First-principles data

monoclinic ordered In0.5Ga1.5O3 in Cm, under uniaxial strain of -1% in the [001] direction / revPBE+D3(BJ) / calculated smallest direct gap: 1.351 eV; vs observed: In0.5Ga1.5O3 (alloy, monoclinic beta-Ga2O3 type (dominant), C2/m): band gap = 4.55 eV (film)
rhombohedral Al6TeO12 in R-3 / DFT-LDA / electron effective mass m*: 0.57 m_e
trigonal YScAlN3 in P3m1, uniaxial [1-100] strain of +2.4%, laterally clamped / r2SCAN meta-GGA / calculated bandgap energy: 0.71 eV
tetragonal LiMgCl2 in P4/mmm, at a pressure of 10 GPa / GGA-PBEsol / elastic tensor component C44: -7.39 GPa
WZr3SeTe7 in Pm / optB88-vdW / formation energy: -0.74 eV/atom
TaWCSi in R3m / PET-OMAD-S (machine-learned potential) (remark: doubtful: it relaxed to a cell whose proportions differ from the given one's by over 8%; without LO-TO splitting) / highest-frequency Γ mode without LO–TO splitting: 720 cm^-1
tetragonal KBiTiO4 in P4/nmm / DFT-LDA (remark: doubtful: it includes the strain energy of another functional's geometry) / formation energy: -2.43 eV/atom
hexagonal AlB2 in P6/mmm / GGA-PBE / unit-cell parameter a: 3.009 Å / lattice constant c: 3.285 Å / mass per unit volume: 3.133 g/cc / mean distance to the closest neighbouring atom: 1.955 Å; vs observed: a = 3.005 Å (hexagonal), density = 3.19 g/cm³ (298 K)
monoclinic ordered SnTe1.5S0.5 in Cm, under biaxial strain of +3% in the (010) plane, other dimensions fixed / r2SCAN+D3(BJ) / electronic DOS in a window of about ±0.4 eV centered on the Fermi energy: 0.325 states/eV per atom / elastic strain energy: 10.11 meV/atom / average of the two in-plane principal stresses (tension taken as positive): 1.681 GPa
t-ZrO2 / vdW-DF / average volume per atom: 12.0 Å³ per atom; vs observed: volume = 11.16 Å³/atom (diffraction)
trigonal Mg2CdZn3S6 in P3m1 / MACE-MPA-0 (machine-learned potential) / elastic tensor component C44: 19.84 GPa
1T-TiSe2 / vdW-DF-cx / min. optical phonon freq. at Γ (imag. as negative): 136.3 cm^-1
CaSn2O5 in Cmcm / DFT-LDA / average volume per atom: 14.0 Å³ per atom
monoclinic ordered Zr0.25Ti0.75O2 in Pm / GGA-PBE / calculated bandgap energy: 2.92 eV
In3GaP2As2 in Pmm2 / DFT-LDA (remark: doubtful: the gap is so narrow that the bands may be crossed or inverted) / calculated smallest direct gap: 0.102 eV
In6AlAs4Sb3 in R3m / PET-OMat-S (machine-learned potential) / elastic tensor component C44: 19.69 GPa / ν_VRH: 0.283 / empirically estimated Vickers hardness: 3.316 GPa / polycrystalline longitudinal elastic wave velocity vl: 3.744 km s⁻¹ / speed of sound (shear waves, polycrystal): 2.060 km s⁻¹ / θD^el: 216.1 K